| formula | symmetry | system | experimental value | theory | remark | theoretical band gap [eV] |
|---|---|---|---|---|---|---|
| ruthenium iron carbide (RuFe3C4) | R3, #146 | - | - | GGA-PBEsol | - | 0.2 |
| L12 AgPt3 | Pm-3m, #221 | - | - | SCAN | - | 0.0 |
| lead aluminum titanium oxide (PbAl2TiO6) | P4/mmm, #123 | - | - | HSE06 hybrid DFT | - | 1.3 |
| WMoN2 | P63/mmc | +1.5% uniaxial strain along [0001] | - | GGA-PBE | - | 0.0 |
| chromium tungsten hafnium nitride (Cr2WHfN4) | P3m1, #156 | - | - | PW91 | doubtful | 0.0 |
| zinc-blende aluminum antimonide | - | ε_[110] = -0.8%, uniaxial | unstrained AlSb (sphalerite, F-43m): band gap = 1.58 eV (300 K, indirect) | PBE+D3(BJ) | - | 1.1 |
| TaSbO5 | Pm | - | - | PW91 | - | 1.1 |
| monoclinic hafnium oxide | - | ε_biax = +1.2% in the (001) plane | unstrained HfO2 (monoclinic, P21/c): band gap = 5.7 eV | r2SCAN meta-GGA | - | 4.5 |
| gallium aluminum oxide (GaAlO3) | R-3c, #167 | - | GaAlO3 (alloy, R-3c): band gap = 6.45 eV (film, XPS energy-loss onset) | HSE06@PBE | - | 4.8 |
| TaSiC2 | Pm | +2% biaxial strain in the (001) plane | - | RPBE | - | 0.0 |
| KBiNb2O6 | Pmm2 | - | - | r2SCAN meta-GGA | - | 0.0 |
| calcium phosphide | P-3m1, #164 | +2% [11-20] uniaxial strain, lateral dimensions fixed | - | PBE0 | - | 2.3 |
| Ge2TeSe | Pmc21, #26 | ε_[100] = -2.4%, uniaxial | - | rev-vdW-DF2 | - | 0.3 |
| tin tungsten sulfide (SnWS5) | C2, #5 | sheared by +4.5% between the [010] and [100] axes | - | HSE06@PBE | doubtful: the cells may differ in a second way, such as a distortion that only some of them made, so their differences needn't come from the stated change | 1.2 |
| gallium indium nitride (Ga5InN6) | P3m1, #156 | ε_biax = +0.5% in the (0001) plane | - | r2SCAN meta-GGA | - | 1.2 |
| sodium silver bismuth telluride (NaAg2BiTe4) | I-42m, #121 | - | - | B3LYP | doubtful: the run may have ended in a false, metastable or unconverged electronic or spin state | 0.3 |
| zincite (zinc oxide) | - | - | band gap = 3.2 eV (wurtzite) | DFT-LDA | - | 0.7 |
| CdZnO2 | R-3m | - | - | GGA-PBE | - | 0.0 |
| strontium tungsten silicide (Sr5W5Si6) | Cm, #8 | - | - | GGA-PBE | - | 0.0 |
| intermetallic TiGaAl | I41md, #109 | - | - | GGA-PBEsol | - | 0.0 |
| thallium bismuth sulfide | R-3m, #166 | at 2 GPa | TlBiS2 (R-3m) at ambient pressure: band gap = 0.4 eV | PW91 | - | 0.4 |
| body-centered cubic zirconium | - | at 1.5 GPa | Zr (β (bcc), Im-3m) at ambient pressure: band gap = 0 eV (metallic, no gap) | GGA-PBE | - | 0.0 |
| GeBi2Sb2Te7 | P3m1 | - | - | DFT-LDA | - | 0.2 |
| magnesium tin oxide (MgSnO2) | P4mm, #99 | at 2 GPa | - | PBE0@PBE | - | 2.6 |